Calculated properties

rutile-type copper(II) fluoride [P4_2/mnm, no. 136] by DFT (PBEsol) => volume per atom 11.3 Å3/atom; vs experimental value: CuF2 (P21/c): volume = 11.57 Å³/atom (diffraction)
ordered Cd0.5Zn0.5S0.5Se0.5 [Pmc2_1, no. 26] by PBE0@PBE => computed Eg 2.75 eV; vs experimental value: Cd0.5Zn0.5S0.5Se0.5 (wurtzite, P63mc): band gap = 2.43 eV (film, 300 K, optical transmission)
LiCaSb [P4/nmm], +1% biaxial strain in the (001) plane by WC => lowest zone-centre optic mode frequency (negative when imaginary) 79.11 1/cm
ordered W0.75Mo0.25Si2 [P2/m, no. 10] by MS2 (remark: doubtful: it includes the strain energy of another functional's geometry) => E_f -0.24 eV atom⁻¹
WSTe [P-3m1, no. 164] by WC => computed direct gap Eg,dir 1.491 eV
In3Al2Sb5 [Imm2] by DFT (PBEsol) => volume per atom 32.2 Å3/atom
SnSi7 [P-43m], +1% biaxial strain in the (001) plane, other dimensions held by GFN1-xTB (tight binding) => lowest zone-centre optic mode frequency (negative when imaginary) 76.92 1/cm
ZrNiF6 [Fm-3m, no. 225] by DFT (PBE) => VRH shear modulus G 35.02 GPa, Hill-averaged Young's modulus 92.28 GPa, elastic stiffness constant C11 197.6 GPa, elastic stiffness constant C12 27.65 GPa, elastic stiffness constant C44 17.46 GPa, highest spin moment of any atom 1.735 μ_B
CdHg2Te3 [Imm2], -2% biaxial strain in the (010) plane by DFT (PBEsol) => distance from Te to its farthest first-shell neighbor 2.809 Å, lattice strain Δd/d0 of the (010) planes 1.953 %
PdTe2 (palladium ditelluride) [P-3m1, no. 164] by DFT (PBE) => DOS within ~0.2 eV of EF 0.478 states/eV per atom
Ga5In2As2Sb5 [Cm, no. 8], +1% (100) biaxial strain by DFT (PBEsol) => distance from Ga to its farthest first-shell neighbor 2.686 Å, lattice strain Δd/d0 of the (100) planes -0.646 %
hexagonal lanthanum chloride by revPBE => computed Eg 3.93 eV; vs experimental value: band gap = 7.0 eV
GeSi2N4 [Pm, no. 6] by HSE06@PBE => computed Eg 5.21 eV
ordered Cd0.5Hg0.5S0.5Se0.5 [P3m1, no. 156], +1% (0001) biaxial strain by Stillinger-Weber (force field) => volume per atom 26.8 Å3/atom
Mg4GeSiO8 [P3m1], +1.6% uniaxial strain along [0001] by DFT (PBEsol) => mean transverse strain ε_trans -0.382 %
Mo3SnSe2Te6 [Imm2, no. 44] by PET-MAD-S 1.6 (machine-learned potential) (remark: doubtful: it includes the strain energy of another functional's geometry) => E_f -0.23 eV atom⁻¹
WPbSe4 [I4_1/a, no. 88] by DFT (PBEsol) (remark: doubtful: the gap is so narrow that the bands may be inverted) => mh* (harmonic average over directions) 0.566 mₑ
Co3PtGeSi3 [Pm, no. 6], -1.2% (001) biaxial strain by MACE-MPA-0 (machine-learned potential) => volume per atom 12.8 Å3/atom
Zr3NbMo2N6 [Cm], -1% biaxial strain in the (010) plane by r2SCAN meta-GGA => DOS within ~0.4 eV of EF 0.222 states/eV per atom, strain energy Es 4.471 meV atom⁻¹, average of the two in-plane principal stresses (tension taken as positive) -6.142 GPa
Nb3ZrO8 [P2/m, no. 10] by DFT (PBEsol) => DOS within ~0.4 eV of EF 0.468 states/eV per atom
Zr2Hf2CN3 [Imm2, no. 44], -2% (010) biaxial strain by DFT (PBEsol) => a 4.457 Å, unit-cell parameter b 4.585 Å, c-axis length 8.942 Å, ρ_calc 10.79 g/cc, nearest-neighbor distance averaged over all atoms 2.210 Å, shortest C–X distance (X in the first shell) 2.192 Å
Cs2SnI6 (cesium hexaiodostannate) [Fm-3m, no. 225], +1.5% biaxial (001) strain at constant perpendicular cell length by DFT (PBEsol) (remark: without LO-TO splitting) => highest Γ-point phonon frequency 157 1/cm
CoNa2GeO4 [Pmn2_1, no. 31], without spin polarization by WC (remark: doubtful: it includes the strain energy of another functional's geometry) => total energy with respect to the ferromagnetically initialised solution 1303 meV per Co atom
ordered Sn0.2Si0.8C [P3m1, no. 156] by optB88-vdW (remark: doubtful: it includes the strain energy of another functional's geometry) => E_f 0.08 eV atom⁻¹